Cs$_2$SnI$_3$Br (I4mm)
functional: DFT-PBEsol
remark: without LO-TO splitting
highest zone-center phonon frequency: 121 cm-1

Zr$_2$PdAl$_3$ (R$\bar{3}$m), -1.5% uniaxial strain along [1-100]
functional: EAM (force field)
remark: doubtful: it relaxed to a cell whose proportions differ from the given one's by over 8%; without LO-TO splitting
highest zone-center phonon frequency: 392 cm-1

Rb$_2$VF$_4$ (I4/mmm)
functional: hybrid DFT (HSE06)
calculated band gap: 3.2 eV

BaPdPbSi$_2$ (I4mm)
functional: DFT-PBEsol
bulk modulus: 74 GPa

LaAuS$_3$ (P2$_1$/m)
functional: SevenNet-l3i5+D3(BJ) (machine-learned potential)
bulk modulus: 55 GPa

layered hexagonal MgMoN$_2$, at 3 GPa
functional: DFT-PBEsol
volume: 9 Å³/atom
measured: MgMoN2 (P63/mmc) at ambient pressure: volume = 9.68 Å³/atom (298 K, diffraction)

LiCa$_2$NTe (P4/mmm)
functional: HLE17
hole mass (harmonic mean over directions): 0.516 m_e

In$_2$AlAs$_3$ (P$\bar{3}$m1)
functional: DFT-PBEsol
remark: doubtful
density of states within about 0.2 eV of the Fermi level: 0.487 states/eV per atom

NbWO$_4$ (P$\bar{4}$2$_1$m)
functional: DFT-PBEsol
lowest optical phonon at the zone centre (negative if imaginary): 109.0 cm⁻¹
resistivity from phonons at 300 K (in the basal plane): 63.10 μΩ cm
resistivity from phonons at 300 K (along c): 167.9 μΩ cm
electron-phonon coupling constant λ: 0.884
electrons' mean free path at 300 K: 3.099 nm

MgMoIr$_2$ (P4/mmm)
functional: DFT (LDA)
formation energy: -0.3 eV/atom

BeCdGe$_2$As$_4$ (I$\bar{4}$), +1% uniaxial strain along [001]
functional: DFT (r2SCAN)
volume: 23 Å³/atom

pyrochlore Sc$_2$Si$_2$O$_7$ (Fd$\bar{3}$m), at 8 GPa
functional: rigid-ion Morse (force field)
remark: without LO-TO splitting
highest zone-center phonon frequency: 972 cm-1

LuGa3Al2 (P-3m1)
functional: DFT-PBEsol
remark: without LO-TO splitting
highest zone-center phonon frequency: 274 cm-1

ThCr2Si2-type BaRu$_2$As$_2$
functional: DFT (r2SCAN)
phonon-limited resistivity at 300 K: 29 μΩ cm
measured: resistivity = 170 μΩ cm (polycrystal, 310 K, DC four-probe)

Ir$_2$RhAl$_3$ (Cmmm), -1% biaxial strain in the (001) plane
functional: hybrid DFT (HSE06)
energy relative to the unstrained cell: 3.790 meV/atom
mean in-plane stress, positive in tension: -4.588 GPa

AlIn3P3Sb (Pm), +2.4% uniaxial strain along [100], other dimensions held
functional: DFT (LDA)
energy relative to the unstrained cell: 4.279 meV/atom
uniaxial stress, positive in tension: 2.175 GPa

SrPtTe (I4$_1$md)
functional: DFT-PBEsol
elastic constant C33: 150.8 GPa
elastic constant C44: 14.97 GPa
Poisson's ratio (Hill average): 0.361
longitudinal speed of sound in a polycrystal: 3.430 km/s
transverse speed of sound in a polycrystal: 1.598 km/s
elastic Debye temperature: 180.4 K

HfZrTi$_2$N$_4$ (Pmm2)
functional: hybrid DFT (HSE06)
remark: doubtful: it includes the strain energy of another functional's geometry
formation energy: -1.7 eV/atom

ordered WS$_{1.5}$Se$_{0.5}$ (Imm2), on the lattice of Sn2S3Se
functional: hybrid DFT (HSE06)
remark: doubtful: this method may have relaxed the cell to another structure than the given one
calculated band gap: 0.7 eV

Ga$_4$P$_2$BiSb (P$\bar{4}$m2)
functional: hybrid DFT (HSE06)
formation energy: -0.2 eV/atom

Y$_2$AuAg (Fm$\bar{3}$m)
functional: DFT-PBEsol
density of states within about 0.2 eV of the Fermi level: 0.619 states/eV per atom
mean Fermi velocity: 4.304 10⁵ m/s
Drude plasma energy (mean over directions): 4.370 eV
resistivity times mean free path, ρλ (mean over directions): 14.90 10⁻¹⁶ Ω m²

InAl$_4$P$_3$N$_2$ (R3m)
functional: DFT (r2SCAN)
formation energy: -0.5 eV/atom

CoWP$_2$ (P6$_3$/mmc)
functional: hybrid DFT (HSE06)
density of states within about 0.2 eV of the Fermi level: 0.339 states/eV per atom

VW$_2$NbSi$_8$ (P4/mmm)
functional: hybrid DFT (HSE06)
formation energy: -0.4 eV/atom

CsNaMg$_2$Sb$_2$ (P$\bar{3}$m1)
functional: DFT-PBEsol
calculated band gap: 0.9 eV

CaNi2Si (R-3m)
functional: DFT-PBEsol
formation energy: -0.6 eV/atom

Ga2Al3P2As3 (R3m)
functional: DFT (r2SCAN)
remark: without LO-TO splitting
highest zone-center phonon frequency: 444 cm-1

Bi2O2Se (I4/mmm), +3.6% shear strain between [100] and [001]
functional: optB88-vdW
energy relative to the unstrained cell: 1.676 meV/atom
shear stress: 0.782 GPa

K2PbO3 (Cmc21)
functional: r2SCAN+rVV10+SOC
calculated band gap: 1.9 eV

In$_2$Ga$_2$P$_3$As (R3m), on the lattice of In2Ga2P3Sb
functional: hybrid DFT (HSE06)
calculated smallest direct gap: 0.944 eV

CdZn$_7$S$_7$Se (P3m1)
functional: GW (G0W0@PBE)
calculated smallest direct gap: 1.771 eV

ordered TlI$_{0.5}$Cl$_{0.5}$ (Amm2), -1% biaxial strain in the (001) plane
functional: TASK
calculated band gap: 3.2 eV